Simulation summary

As measured, CsGdTe3Zn (Cmcm) has a volume of 35.98 Å³/atom (153 K, diffraction).
Task: estimate the r2SCAN+rVV10 result for CsGdTe$_3$Zn (space group Cmcm, #63).
Answer: V/N 36.0 Å³ per atom

Task: estimate the r2SCAN+rVV10 result for Ba2MgBi2 (space group Cmc21) (at 600 K).
Answer: phonon frequency at 50% of cumulative κ$_{lat}$ (grain size 100 nm) 32 1/cm and phonon frequency at 90% of cumulative κ$_{lat}$ (grain size 100 nm) 69 1/cm

Task: estimate the r2SCAN meta-GGA result for As$_2$Co (space group P2$_1$/c, #14) (at T = 600 K).
Answer: median free path ℓ of the phonons that carry heat 31 nm, median group speed of heat-conducting phonon modes 3.0 km/s and median heat-carrier lifetime 9.6 ps

Q: What does r2SCAN with spin–orbit coupling give for p-type carriers in Hf$_2$N$_4$Zr (space group Cmcm, #63) (remark: The undoped crystal's own electrons and holes change the coefficient by 10 μV/K or more up to 10¹⁸ per cm³ at 300 K, up to 10¹⁹ at 600 K and up to 10²⁰ at 900 K, and the second set's often at heavier doping and lower temperature too. Those values, of which some even have their sign reversed, hang on the gap, and on giving electrons and holes the same relaxation time. r2SCAN usually makes a gap too narrow. HSE06 gives these bands a gap of 0.72 eV)?
A: The peak thermoelectric power factor per relaxation time at room temperature is 8.6 ×10¹⁰ W/(m K² s), the peak thermoelectric power factor per relaxation time at 600 K is 21 ×10¹⁰ W/(m K² s) and the peak thermoelectric power factor per relaxation time at 900 K is 36 ×10¹⁰ W/(m K² s).

Task: estimate the HSE06 with spin–orbit coupling result for Cd$_2$HgO$_3$ (space group R-3m, #166).
Answer: Seebeck coefficient S (undoped, DOS scattering, 900 K) -699 μV/K

Task: estimate the r2SCAN+rVV10 result for Ba2SiSe2S2 (space group P21/m) (at 300 K).
Answer: phonon frequency at 50% of cumulative κ$_{lat}$ (grain size 100 nm) 36 1/cm and phonon frequency at 90% of cumulative κ$_{lat}$ (grain size 100 nm) 163 1/cm

Task: estimate the HSE06 with spin–orbit coupling result for p-type carriers in BO$_4$SrY (space group Pnma, #62).
Answer: Seebeck coefficient (1e+18 cm⁻³ doping, 300 K) 698 μV/K, Seebeck coefficient (1e+19 cm⁻³ doping, 300 K) 500 μV/K, Seebeck coefficient (1e+20 cm⁻³ doping, 300 K) 304 μV/K and Seebeck coefficient (1e+21 cm⁻³ doping, 300 K) 122 μV/K

Task: estimate the r2SCAN meta-GGA result for Al2Te2IBr (space group Cm).
Answer: CBM shift per unit temperature at room temperature excluding lattice expansion -0.21 meV/K, zero-point shift ΔE$_{CBM}$ excluding lattice expansion -45 meV and CBM renormalization at room temperature without thermal expansion -92 meV